DFT results

We ran r2SCAN meta-GGA on the (221) facet of TaNb6In (space group Pm-3) and found that its work function is 3.81 eV.
We ran r2SCAN meta-GGA on the (201) surface of TbRhGe (space group Pnma) and found that its work function is 3.57 eV.
When the (001) facet of Fe3Al3Sn2 (space group P-1) is calculated with r2SCAN meta-GGA, the work function is 4.29 eV.
We ran r2SCAN+rVV10 on the (10-17) facet of anti-CdCl2-type Y2C and found that its work function is 2.94 eV. When Y2C (R-3m) is measured, the work function is 2.9 eV (polycrystal, photoelectron spectroscopy).
When the (100) facet of NbPt8 (space group I4/mmm) is calculated with r2SCAN meta-GGA, the work function is 5.32 eV.
We ran r2SCAN meta-GGA on the (103) facet of DyMn2Si2 (space group I4/mmm) and found that its work function is 3.81 eV.
We ran r2SCAN+rVV10 on the (001) facet of tetragonal Pt2Si and found that its work function is 5.11 eV. As measured, Pt2Si (I4/mmm) has a work function of 5.6 eV (approximate mid-value of reported values).
When the (0001) facet of C14 HoOs2 is calculated with r2SCAN meta-GGA, the work function is 2.72 eV.
When the (11-1) facet of Ce2NiRu (space group P21/c) (no spin) is calculated with r2SCAN meta-GGA, the work function is 2.73 eV.
We ran r2SCAN meta-GGA on the (001) facet of BaAu2In2 (space group Pnma) and found that its work function is 2.90 eV.
We ran r2SCAN meta-GGA on the (110) surface of MnCo2Ga3 (space group P4/mmm) and found that its work function is 4.69 eV.
When the (121) surface of Ti4Mo2Si5 (space group Ibam) is calculated with r2SCAN meta-GGA, the work function is 3.77 eV.